Calculated properties

Ni2SrGe2 (No. 139)
functional: DFT-r2SCAN
modulus of rigidity: 39 GPa
Young's modulus of elasticity: 99 GPa

Ga2Sr2O5 (No. 61)
functional: r2SCAN+rVV10
volume per atom: 13.8 Å³/atom

orthorhombic silver indium disulfide, aluminum in an interstitial position
functional: the study of a defect in DD-RSH-CAM (with r2SCAN's lattice and size correction)
DD-RSH-CAM energy separation between the deepest defect level and the nearer of the VBM and CBM: 0.59 eV

CdMgGe2As4(1 0 0) surface (No. 82)
functional: the study of adsorption in BEEF-vdW (on RPBE's structures)
BEEF-vdW ensemble standard deviation of the OH adsorption energy: 0.25 eV
BEEF-vdW ensemble standard deviation of the OOH adsorption energy: 0.36 eV
BEEF-vdW ensemble uncertainty in the adsorption energy difference between OH and OOH: 0.18 eV

L10 FePt (P4/mmm), (101) surface
functional: RPBE
E_ads(O) from RPBE: 0.15 eV

Ga5AgO8 (No. 216)
functional: r2SCAN+rVV10
D_calc: 6.43 g cm⁻³
E_compound − E_competing phases: 154 meV/atom
atomization energy per atom: 4.74 eV atom⁻¹
DOS at EF: 0.04 per eV per atom

anti-rutile dititanium nitride(1 1 0) surface
functional: the study of adsorption in BEEF-vdW (on RPBE's structures)
BEEF-vdW ensemble uncertainty in the H adsorption energy: 0.11 eV

Bi14O24S (No. 8)
functional: DFT-r2SCAN
magnetization M: 0.00 μB/atom

AlGa2N3 (No. 44)
functional: DD-RSH-CAM with spin-orbit coupling
theoretical energy band gap: 4.32 eV
lab value: AlGa2N3 (alloy, P63mc): band gap 4.09 eV (film, photoluminescence peak)

InRb3As2 (No. 72)
functional: G0W0@r2SCAN (with r2SCAN's spin-orbit coupling added)
theoretical lowest direct energy gap at the G0W0 level including spin–orbit interaction: 1.32 eV
theoretical difference between the direct and fundamental band gaps (G0W0+SOC): 0.00 eV

4H hexagonal metallic silver(0001) surface
functional: DFT-r2SCAN
H2O adsorption energy (r2SCAN): -0.23 eV
NH3 adsorption energy (r2SCAN): -0.39 eV
ΔEad(H2O) − ΔEad(NH3) from DFT with r²SCAN: 0.151 eV

Heusler GaTiCo2
functional: DFT-r2SCAN
bulk modulus: 176 GPa